Simulation summary

A neutral mercury-on-sulfur antisite defect (Hg_{S}) in Hg4SSeTe2 [I-42m, no. 121] (32-atom host supercell) was studied in HISS, where its computed maximum gap around the Fermi energy equals 0.697 eV and its computed gap between the highest occupied and lowest unoccupied levels equals 0.000 eV. Within r2SCAN+D3(BJ), Li3YAs2 [C2/m] is found to have a computed maximum gap around the Fermi energy of 0.419 eV and a computed gap between the highest occupied and lowest unoccupied levels of 0.419 eV. Germanium on the tin site (Ge_{Sn}) in CuAlSnSe4 [I-4, no. 82] (1 out of 5) was studied in LDA, where its computed maximum gap around the Fermi energy equals 0.646 eV and its computed gap between the highest occupied and lowest unoccupied levels equals 0.646 eV. In the lab, undoped CuAlSnSe4 (tetragonal) shows a band gap of 1.9 eV. Within HSE06, a neutral boron-on-aluminum antisite defect (B_{Al}) in NdAl3B4O12 [R32, no. 155] (40-atom host supercell) (remark: doubtful) is found to have a computed maximum gap around the Fermi energy of 4.867 eV and a computed gap between the highest occupied and lowest unoccupied levels of 4.867 eV. Sulfur on the oxygen site (S_{O}) (2-fold site) in NiZnGeO4 [Cmcm, no. 63] (1 out of 16) was studied in r²SCAN (remark: not the ground state), where its computed maximum gap around the Fermi energy equals 1.610 eV and its computed gap between the highest occupied and lowest unoccupied levels equals 1.610 eV. Within r²SCAN, Sn substituting for Sb in GaAl3Sb4 [I-42m] (1 in 20) is found to have a computed maximum gap around the Fermi energy of 1.007 eV and a computed gap between the highest occupied and lowest unoccupied levels of 0.000 eV. TiSe3 [P2_1/m, no. 11] was studied in B3PW91, where its computed maximum gap around the Fermi energy equals 0.905 eV and its computed gap between the highest occupied and lowest unoccupied levels equals 0.905 eV. Within LAK, selenium on the sulfur site (Se_{S}) (site 3 of 3) in ordered AgTe0.5S1.5 [Cc, no. 9] (16.7% Se-doped) is found to have a computed maximum gap around the Fermi energy of 1.934 eV and a computed gap between the highest occupied and lowest unoccupied levels of 1.934 eV. MgCd3Te4 [I-42m] was studied in r²SCAN, where its computed maximum gap around the Fermi energy equals 1.624 eV and its computed gap between the highest occupied and lowest unoccupied levels equals 1.624 eV. Within MGGAC, a neutral In-on-Ba antisite (site 2 of 2) in Ba3In2WO9 [P-3m1] (45-atom cell) is found to have a computed maximum gap around the Fermi energy of 1.221 eV and a computed gap between the highest occupied and lowest unoccupied levels of 1.221 eV. A nanosheet of Zr2TiSe6 was studied in HISS, where its computed maximum gap around the Fermi energy equals 1.250 eV and its computed gap between the highest occupied and lowest unoccupied levels equals 1.250 eV. Within GW (G0W0 from r2SCAN), a neutral gallium-on-indium antisite defect (Ga_{In}) in InGaAlSb3 [Cm, no. 8] (36-atom host supercell) is found to have a computed maximum gap around the Fermi energy of 0.950 eV and a computed gap between the highest occupied and lowest unoccupied levels of 0.950 eV. SrI4 [P-1, no. 2] was studied in PBEsol, where its computed maximum gap around the Fermi energy equals 1.560 eV and its computed gap between the highest occupied and lowest unoccupied levels equals 1.560 eV. La4N2Se3 [C2/c, no. 15] was studied in AM05, where its computed maximum gap around the Fermi energy equals 1.617 eV and its computed gap between the highest occupied and lowest unoccupied levels equals 1.617 eV. Iodine on the selenium site (I_{Se}) (site 2 of 3) in SnGeSeTe [P3m1, no. 156] (1 out of 9) was studied in SCAN, where its computed maximum gap around the Fermi energy equals 0.292 eV and its computed gap between the highest occupied and lowest unoccupied levels equals 0.000 eV. A neutral vacancy on the fluorine sublattice (V_{F}) (site 4 of 6) in CsSnGaF6 [P1, no. 1] (27-atom host supercell) was studied in HSE12s, where its computed maximum gap around the Fermi energy equals 2.128 eV, its computed gap between the highest occupied and lowest unoccupied levels equals 1.677 eV, its net spin magnetisation per cell equals 1 Bohr magnetons and its maximum spin magnetic moment on a single atom equals 0.108 Bohr magnetons. Magnesium on the strontium site (Mg_{Sr}) (8-fold site) in Sr3WO6 [P2_1/c, no. 14] (8.33% Mg-doped) was studied in GW (G0W0 from r2SCAN), where its computed maximum gap around the Fermi energy equals 5.041 eV and its computed gap between the highest occupied and lowest unoccupied levels equals 5.041 eV. Within HSE06, Fr2PtCl6 [Fm-3m, no. 225] is found to have a computed maximum gap around the Fermi energy of 3.501 eV and a computed gap between the highest occupied and lowest unoccupied levels of 3.501 eV. TaVO5 [Pnma, no. 62] was studied in HSE06, where its computed maximum gap around the Fermi energy equals 3.337 eV and its computed gap between the highest occupied and lowest unoccupied levels equals 3.337 eV. A neutral vacancy on the fluorine sublattice (V_{F}) in ScOF [Fddd, no. 70] (48-atom host supercell) was studied in HSE06, where its computed maximum gap around the Fermi energy equals 4.464 eV, its computed gap between the highest occupied and lowest unoccupied levels equals 1.597 eV, its net spin magnetisation per cell equals 1 Bohr magnetons and its maximum spin magnetic moment on a single atom equals 0.107 Bohr magnetons. Within LDA, Na2GaI3 [Immm, no. 71] is found to have a computed maximum gap around the Fermi energy of 2.485 eV and a computed gap between the highest occupied and lowest unoccupied levels of 2.485 eV. Pb2CoTeO6 [C2/m] was studied in r2SCAN0, where its computed maximum gap around the Fermi energy equals 4.245 eV, its computed gap between the highest occupied and lowest unoccupied levels equals 4.245 eV and its maximum spin magnetic moment on a single atom equals 2.732 Bohr magnetons. Experiment gives Pb2CoTeO6 (P21/c) an ordered moment of 2.43 μB (for Co, at 5 K, by neutron diffraction, on a powder). Within HISS, cadmium on the magnesium site (Cd_{Mg}) in MgMoN2 [P6_3/mmc, no. 194] (1 out of 8) is found to have a computed maximum gap around the Fermi energy of 1.297 eV and a computed gap between the highest occupied and lowest unoccupied levels of 1.297 eV. Ag2ZnSiO4 [Pc, no. 7] was studied in r²SCAN, where its computed maximum gap around the Fermi energy equals 1.052 eV and its computed gap between the highest occupied and lowest unoccupied levels equals 1.052 eV. Within AM05, a neutral antimony-on-phosphorus antisite defect (Sb_{P}) in Al3P2Sb [Imm2, no. 44] (54-atom host supercell) is found to have a computed maximum gap around the Fermi energy of 0.704 eV and a computed gap between the highest occupied and lowest unoccupied levels of 0.704 eV. A neutral vacancy on the oxygen sublattice (V_{O}) in CaCu3Sn4O12 [Im-3, no. 204] (40-atom host supercell) was studied in HSE06, where its computed maximum gap around the Fermi energy equals 0.841 eV, its computed gap between the highest occupied and lowest unoccupied levels equals 0.803 eV, its net spin magnetisation per cell equals 6 Bohr magnetons and its maximum spin magnetic moment on a single atom equals 0.747 Bohr magnetons. Within PBEsol, Lu2Sn2O7 [Fd-3m, no. 227] is found to have a computed maximum gap around the Fermi energy of 2.712 eV and a computed gap between the highest occupied and lowest unoccupied levels of 2.712 eV. NaYSSe [R3m, no. 160] was studied in HISS, where its computed maximum gap around the Fermi energy equals 3.286 eV and its computed gap between the highest occupied and lowest unoccupied levels equals 3.286 eV. Within B1WC, a neutral gold-on-potassium antisite defect (Au_{K}) (site 3 of 3) in CsK3Au2Sb2 [Pm, no. 6] (32-atom host supercell) is found to have a computed maximum gap around the Fermi energy of 1.672 eV and a computed gap between the highest occupied and lowest unoccupied levels of 1.672 eV. Within DD-PBE0, the neutral bismuth self-interstitial (Bi_{i}) in CuBiMo2O8 [P1, no. 1] (36-atom host supercell) is found to have a computed maximum gap around the Fermi energy of 1.252 eV, a computed gap between the highest occupied and lowest unoccupied levels of 1.252 eV, a net spin magnetisation per cell of 1 Bohr magnetons and a maximum spin magnetic moment on a single atom of 0.489 Bohr magnetons. Within LDA, oxygen on the nitrogen site (O_{N}) (site 2 of 8) in In3GaAl4N8 [P3m1, no. 156] (1 out of 32) is found to have a computed maximum gap around the Fermi energy of 0.430 eV and a computed gap between the highest occupied and lowest unoccupied levels of 0.000 eV. A neutral Al-on-P antisite (next to 2 Al and 2 Ga) in Ga4AlP4As [I-4m2] (50-atom cell) was studied in HISS (remark: doubtful), where its computed maximum gap around the Fermi energy equals 0.747 eV.